Simulation summary

Within GGA-PBEsol, AgLiCl2 (space group R-3m) (-3% uniaxial strain along [0001]) is found to have a mean atomic volume of 18 Å^3/atom.

Within SevenNet-l3i5 (machine-learned potential), Zn2HgO3 (space group Cm) is found to have an incompressibility of 109 GPa.

Cs3NbO8 (space group I-42m) was studied in r²SCAN, where its CBM effective mass equals 2.06 m₀.

Within GGA-PBE, an ultrathin sheet of MoSe2 (+2% uniaxial strain in its plane, at right angles to a shortest lattice vector, other dimensions held) is found to have an IP of 5.4 eV.

Within GGA-PBE, Sn3PO4F3 (space group R3) (+0.5% biaxial strain in the (0001) plane) is found to have a cell parameter a of 12.39 Å, a c of 4.722 Å, a D_calc of 4.035 g/cc, a ⟨d_NN⟩ of 1.862 Å, a distance from fluorine to the closest atom in its first coordination shell of 2.116 Å and a maximum distance from F to its first-shell neighbors of 2.324 Å. As measured, unstrained Sn3PO4F3 (R3) has a = 11.87, c = 4.69 Å (diffraction).

Within r²SCAN, Cu2ClBr (space group P3m1) is found to have a computed band gap of 0.9 eV.

Within LDA, Bi3AlIn2 (space group P3m1) is found to have a wavenumber of the lowest-lying optical phonon at the Brillouin zone centre (negative if imaginary) of 23.58 cm^-1.

In5P4As (space group Imm2) (-3% uniaxial strain along [010]) was studied in GGA-PBE, where its mean atomic volume equals 27 Å^3/atom.

Within LDA, rock-salt SrS is found to have a directional harmonic mean hole mass ⟨1/m_h*⟩⁻¹ of 0.503 m₀.

Ga3PAsSb (space group P3m1) was studied in RPBE, where its mean atomic volume equals 26 Å^3/atom.

Mo4TaTi (space group P2/m) (-1.5% biaxial strain in the (001) plane) was studied in LAK, where its density of states within about 0.2 eV of the Fermi energy equals 0.813 states/eV per atom.

Sr2GeMnO6 (space group P-3m1) was studied in CHGNet 0.3.0 (machine-learned potential) (remark: not the ground state; without LO-TO splitting), where its highest-frequency Γ mode without LO–TO splitting equals 677 cm^-1.